revPBE+D3(BJ) predicts that Al3GaN2As2 in Fmm2 has a density of states within about 0.4 eV of the Fermi level of 0.147 states/eV per atom and an energy of mixing from Ga2NAs and Al2NAs in the P-4m2 structure of -4.709 meV/atom.
PBEsol+U gives the (100) surface of LiLaTiO4 in P4/nmm (9.4 Å film) an ionization potential of 4.89 eV.
RPBE predicts that a neutral rubidium vacancy in Rb2MnTe2 in C2/c (30-site supercell, all Δμ = 0 relative to the elemental phases) (remark: doubtful: it includes the strain energy of another functional's geometry) has a formation energy of 2.21 eV.
PBEsol predicts that germanium-IV(110) (film thickness: 7.4 Å, termination: H) has an electron affinity of 3.87 eV.
LDA gives TaNbWC3(110) in I4mm (8.8 Å thick film) a mean distance to the nearest neighbour of 2.098 Å, a distance between the film's outermost nuclei of 6.711 Å and a shortest distance between two atoms of 2.007 Å.
r²SCAN gives CoAgCu in P3m1 (remark: not the ground state) a net magnetic moment of 0.61 μB per atom.
rSCAN gives Sn2GeSi5C4 in Pm (remark: doubtful: it includes the strain energy of another functional's geometry) an energy of mixing from Ge3Si5C4 and Sn3Si5C4 in the Pm structure of 57.36 meV/atom.
PBE predicts that AgCuIn4 in I422 has a lattice constant a of 6.870 Å, a lattice constant c of 5.571 Å, a density of 7.967 g/cm³, a mean distance to the nearest neighbour of 2.887 Å and a shortest distance between two atoms of 2.786 Å.
HSE03 gives Mg3CdS4 in Pm-3m a theoretical band gap of 1.32 eV.
r²SCAN predicts that Li2TaNbO6 in R3 (remark: doubtful: it includes the strain energy of another functional's geometry) has a formation energy of -2.92 eV per atom.
MACE-MPA-0 (machine-learned potential) predicts that a neutral Al vacancy (site 1 of 2) in Ga2AlAs3 in P1 (24-atom cell, from the pure elements) has a formation energy of 2.96 eV.
HSE06@PBE predicts that a (010) film of Ga2AlNP2 (about 7 Å thick (on the ordered crystal's own axes), with As for the outermost P) has an electron affinity of 3.42 eV.
rev-vdW-DF2 gives a 2D sheet of BP (boron monophosphide) in P63/mmc (3 monolayers) a theoretical smallest direct gap of 0.195 eV. Experimentally, BP (F-43m) has a smallest direct gap of 4.25 eV (film, photo- and electroreflectance).
r²SCAN predicts that AlGa2N3 in Imm2 has a volume of 11.0 Å³ per atom.
PBE gives Cu2InGaS4 in I-4 a theoretical widest gap near the Fermi level of 0.321 eV and a theoretical gap between filled and empty levels of 0.321 eV.
LAK predicts that the (001) surface plane of CdSnO3 (cadmium metastannate) in Pnma (11.1 Å thick film) (remark: doubtful: it includes the strain energy of another functional's geometry) has a surface energy of 1.37 J/m².
PBE+D3(BJ) gives a 2D sheet of HfPt3Se8 in P2/m (2 monolayers) an ionization potential of 5.01 eV.
PBE predicts that a neutral nitrogen interstitial in RhCo in P-6m2 (calculated in a cell of 36 atoms) has a largest shift of a host atom of 0.123 Å.
r²SCAN gives Ni3Si (trinickel silicide) in R-3m (ε_biaxial = +1.2%, strain plane (111)) (remark: doubtful) a density of states within about 0.4 eV of the Fermi level of 0.479 states/eV per atom.
PBEsol gives HfSi5N8 in I-4 a lattice constant a of 6.673 Å and a lattice constant c of 6.585 Å.
LDA gives the (11-20) surface of MnFePt in P3m1 (3.9 Å film) (remark: doubtful) a surface energy of 2.93 J/m².
RPBE gives the (0001) surface of hexagonal diamond Sn in P63/mmc (15.4 Å film, hydrogen-capped) a work function of 4.38 eV.
PBEsol predicts that CoNiCuAl3(010) in Amm2 (4.1 Å thick film) has a surface energy of 1.75 J/m².
LDA gives beta-trisilicon tetranitride a lattice constant a of 7.577 Å and a lattice constant c of 2.893 Å. Experiment gives it a = 7.608, c = 2.911 Å (β (hP14)).
PBE predicts that W substituting for Zr in ZrCl3 in P63/mcm (1 in 6) has a density of states within about 0.4 eV of the Fermi level of 0.390 states/eV per atom.
r²SCAN gives a (010) film of TiRuO4 (about 13 Å thick ({110} on the underlying tetragonal axes), with S for the outermost O) a density of states within about 0.2 eV of the Fermi level of 0.518 states/eV per atom, a spin polarisation near the Fermi level of -12.36 % and a largest spin moment on one atom of 1.052 μB.
PET-OMat-S (machine-learned potential) gives Al2InGa3N6 in C2/m a shear modulus (Hill average) of 107.8 GPa, a Young's modulus (Hill average) of 274.4 GPa, a highest zone-centre vibration of the computed cell of 652.9 cm⁻¹, an energy of mixing from InGaN2 and AlGaN2 in the R-3m structure of 52.34 meV/atom, a Poisson's ratio (Hill average) of 0.272 and a longitudinal speed of sound in a polycrystal of 7.312 km/s.
HSE06 predicts that Mo2STe3 in P3m1 has a theoretical widest gap near the Fermi level of 0.700 eV and a theoretical gap between filled and empty levels of 0.700 eV.
PET-OMAD-S (machine-learned potential) gives an antimony dopant on a tin site in SnCSi6 in R3m (on 1 of 4 sublattice sites) a substitution energy of 0.32 eV.
TPSS predicts that Y4As2Se3 in P-6m2 has a formation energy of -1.52 eV per atom.
PBEsol gives CsCl-type MgAu(110) (6.9 Å thick film) a mean distance to the nearest neighbour of 2.780 Å, a distance between the film's outermost nuclei of 4.673 Å and a shortest distance between two atoms of 2.733 Å.
revPBE predicts that a neutral nickel vacancy in RuNiGe4 in R-3m (24-site supercell, all Δμ = 0 relative to the elemental phases) (remark: doubtful: it includes the strain energy of another functional's geometry) has a formation energy of 1.33 eV.